monoclinic Bi2 Mo2 O9 [P2$_{1}$/c] by PBE+U => volume 15.5 Å³ per atom [measured: volume = 14.81 Å³/atom (diffraction)]
calcite-type gallium orthoborate by r²SCAN => volume 8.6 Å³ per atom [measured: volume = 8.53 Å³/atom (100 K, diffraction)]
tetradymite-type Sb$_{2}$Te$_{2}$Se by GGA-PBE => volume 33.0 Å³ per atom [measured: volume = 30.32 Å³/atom (302 K, diffraction)]
rhombohedral caesium germanium bromide, lattice parameters and atomic positions from r2SCAN+rVV10 by PBE0 => calculated band gap 2.11 eV
orthorhombic I [Cmce] by vdW-DF-cx => lattice constant a 7.232 Å, lattice constant b 4.454 Å, lattice constant c 9.646 Å [measured: a = 4.79 Å (oC8, on the paper's own axes)]
trigonal Ba3 Bi2 O9 Te1 [P$\bar{3}$c1] by B3LYP => calculated least direct gap 3.77 eV
Co2B [I4/mcm] by r²SCAN+D3 => net moment 0.88 μB per atom [measured: saturation moment per atom = 0.507 μB (printed per 3d atom)]
monoclinic Li2 Mo1 O6 Te1 [P2$_{1}$/c] by B3LYP => lattice constant a 5.424 Å, lattice constant b 13.426 Å, lattice constant c 8.494 Å, cell angle β 124.36 degrees
LiSrAlF6 [P-31c] by B3LYP => energy of formation -3.92 eV per atom
L21 Ru$_{2}$MnSi by r²SCAN+D3 => spin moment of Mn 3.26 μB
orthorhombic Ag1 Cs2 F4 [Cmce] by optB86b-vdW => spin moment of Ag 0.43 μB
tetragonal Cd1 Se4 Sn1 Tl2 [I$\bar{4}$2m], lattice parameters and atomic positions from r2SCAN+rVV10 by QSGW => calculated least direct gap 1.91 eV [measured: band gap = 1.39 eV (optical)]
scheelite-type PbWO4 [I41/a] by GGA-PBEsol => volume 14.8 Å³ per atom [measured: volume = 14.91 Å³/atom (diffraction)]
tetragonal Ba2 Cl2 Cu3 O4 [I4/mmm] by optB86b-vdW => lattice constant a 5.529 Å, lattice constant c 13.796 Å [measured: a = 5.517, c = 13.808 Å (diffraction)]
PbF2 [Fm-3m] by HSE06+D3 => lattice constant a 5.905 Å [measured: a = 5.93 Å (CaF2 type (C1), phase stable above 200 C)]
Mn$_{5}$Si$_{3}$O$_{12}$ garnet by LDA => energy of formation -2.16 eV per atom
CdI2-type cobalt diiodide by GGA-PBEsol => energy of formation -0.02 eV per atom [measured: formation enthalpy = -21 kcal/mol (CdI2 type, 298 K)]
orthorhombic samarium scandium oxide [Pnma] by HSE06+D3 => energy of formation -3.78 eV per atom
barium metal-I by r²SCAN, Reuss's bound at 300 K => bulk modulus 8 GPa [measured: bulk modulus = 10.3 GPa (300 K)]
ZB gallium(III) arsenide by r²SCAN+D3 => highest phonon at Γ with LO-TO splitting 291 cm⁻¹, LO phonon at Γ 291 cm⁻¹ [measured: zone-centre LO phonon = 36 meV (listed as maximum phonon energy)]
HgIn2S4 [Fd-3m] by RPBE => energy of formation -0.37 eV per atom
trigonal barium nickel tantalate [P$\bar{3}$m1] by revPBE+D3 => volume 13.6 Å³ per atom [measured: volume = 13.53 Å³/atom (diffraction)]
gamma-cuprous iodide [F$\bar{4}$3m] by optB88-vdW => lattice constant a 6.071 Å [measured: a = 6.043 Å (sphalerite, 298 K)]
CsCl-type HfCo by LDA => net moment 0.00 μB per atom